hP12-WB₂ [P6₃/mmc], bismuth substitutional on tungsten (Bi_W), 25% Bi-doped by MS2 → density of states within about 0.4 eV of the Fermi energy 0.238 states/eV per atom
Y₅Ge₃ [P6₃/mcm], tin substitutional on germanium (Sn_Ge), 1/12 substitution by r²SCAN → ΔE_sub 0.33 eV
K₅H₃F₂ [C2/m], (110) facet, 14.6 Å thick layer by vdW-DF2 → calculated lowest direct bandgap 2.235 eV
Pt₅Fe [P4/mmm], (110) facet, 3.9 Å thick layer by r²SCAN (remark: doubtful) → surface energy per unit area 2.15 J/m2
chalcopyrite ZnSnP2 [I-42d], Er substituting for Sn, 1 in 8 by HSE → calculated HOMO-LUMO energy gap ΔEHL 0.000 eV
Sn₂Ir₂Ba [Cmme], nickel substitutional on iridium (Ni_Ir) (4-fold site), 1/12 substitution by r²SCAN → ΔE_sub 0.45 eV
Al₅PAsSb₃ [Imm2], (010) facet, 8.4 Å thick layer by SOGGA (remark: doubtful: it includes the strain energy of another functional's geometry) → surface energy per unit area 0.69 J/m2
Al₇Co₂Mn₆Ge [I4mm], middle dopant pair by GGA-PBEsol → density of states within about 0.4 eV of the Fermi energy 0.545 states/eV per atom, degree of spin polarisation around EF -32.22 %, total magnetic moment per cell 26.27 Bohr magnetons, largest on-site spin moment 2.261 Bohr magnetons
MnMgGe [P4/nmm] by GGA-PBEsol → cell volume per atom 15.8 Å3/atom [experiment: volume 17.14 Å³/atom (diffraction)]
TiSiO4 [Cmmm], (010) surface, 12.6 Å film by GGA-PBEsol → calculated lowest direct bandgap 1.049 eV
TaS₂ [R3̄m] by rVV10 → elastic stiffness coefficient c33 53.19 GPa, elastic stiffness coefficient c44 5.85 GPa, Poisson's ratio (Voigt–Reuss–Hill average) 0.290
Sn2TeS6 [P-31m] by r2SCAN+D3(BJ) → enthalpy of formation -0.39 eV per atom
Ga3As2Sb [P31m] by GGA-PBEsol → cell volume per atom 24.5 Å3/atom
TcUC₂ [Pnma], nitrogen substitutional on carbon (N_C) (next to 2 Tc and 4 U), 6.25% N-doped by r²SCAN → density of states within about 0.4 eV of the Fermi energy 1.225 states/eV per atom
YIn6GaN8 [P-42m], neutral N vacancy (next to 3 In and 1 Y), 32-atom cell by GGA-PBEsol (remark: doubtful) → total magnetic moment per cell 0.190 Bohr magnetons, largest on-site spin moment 0.019 Bohr magnetons
CuN3C3H4Cl [P-1], neutral C interstitial, 24-atom cell by HSE06+D3(BJ) (remark: doubtful: differences from other cells or methods may come from unequal k-meshes, smearings or other settings) → largest on-site spin moment 0.809 Bohr magnetons
TlIO₄ [I4₁/a], (100) facet, 8.8 Å thick layer by HSE → surface energy per unit area 0.17 J/m2
Al₂Mg₂Se₃Te₂ [P3̄m1], neutral tellurium vacancy (V_Te), 63-atom supercell, elemental reference states by rVV10 → defect formation enthalpy ΔHf 2.77 eV
CuPbSrO₂F₂ [Cmcm] by r²SCAN → mass per unit volume 6.896 g cm⁻³, mean nearest-neighbor separation 2.265 Å, unit-cell parameter a 5.618 Å, lattice constant b 13.10 Å, unit-cell edge length c 5.604 Å, mean nearest-neighbour (NN) distance of strontium for a coordination number of 8 2.563 Å
Cr₅S₈ [C2/m] by HISS (remark: not the ground state) → largest on-site spin moment 3.035 Bohr magnetons
BiCaO₂Cl [P2₁/m], (010) facet, 10.2 Å thick layer by r²SCAN → surface energy per unit area 0.63 J/m2
Ti2CoNiSi2 [Pmc21], neutral Ni vacancy, 24-atom cell, from the pure elements by GGA-PBEsol → defect formation enthalpy ΔHf 2.65 eV
As₂Se₃ [C2/m], tungsten substitutional on arsenic (W_As) (3-fold site), 1/12 substitution by GGA-PBEsol (remark: doubtful: the moment doesn't fit the electron count, so bands are partly filled on this k-mesh) → total magnetic moment per cell 2.718 Bohr magnetons, largest on-site spin moment 2.032 Bohr magnetons
W₂Ta [I4/mmm] by HISS → density of states within about 0.4 eV of the Fermi energy 0.399 states/eV per atom
MgMo4Ir5 [P4/mmm] by DFT-LDA → density of states within about 0.2 eV of the Fermi energy 0.545 states/eV per atom
C14 WBe₂ [P6₃/mmc], zirconium substitutional on tungsten (Zr_W), 1/12 substitution by TM → density of states within about 0.4 eV of the Fermi energy 0.292 states/eV per atom
melilite-type CoBa₂Ge₂O₇ by HSE → calculated maximum gap around the Fermi energy 3.515 eV, calculated HOMO-LUMO energy gap ΔEHL 3.515 eV, largest on-site spin moment 2.614 Bohr magnetons [experiment: ordered moment 2.7 μB (melilite type, orthorhombic Cmm2 description, single crystal, for Co, 4 K, spherical neutron polarimetry)]
Zr₃HfSe₄H₈ [R3m] by GGA-PBEsol → cell volume per atom 11.9 Å3/atom
Sc3BiS6 [P21/m], (010) surface, 5.6 Å film by PET-MAD-S 1.6 (machine-learned potential) → surface energy per unit area 0.79 J/m2
W₄Fe₆V₆Zr₇Hf [R3m] by MACE-MPA-0 (machine-learned potential) → K0 152 GPa
Al₂Ga₅Sb₇ [Cm], germanium substitutional on gallium (Ge_Ga) (site 5 of 5), 1/15 substitution by MACE-MPA-0+D3(BJ) (machine-learned potential) → ΔE_sub 0.78 eV
SnAlV₆ [Pm3̄], indium substitutional on aluminum (In_Al), 1/4 substitution by SOGGA → density of states within about 0.4 eV of the Fermi energy 1.384 states/eV per atom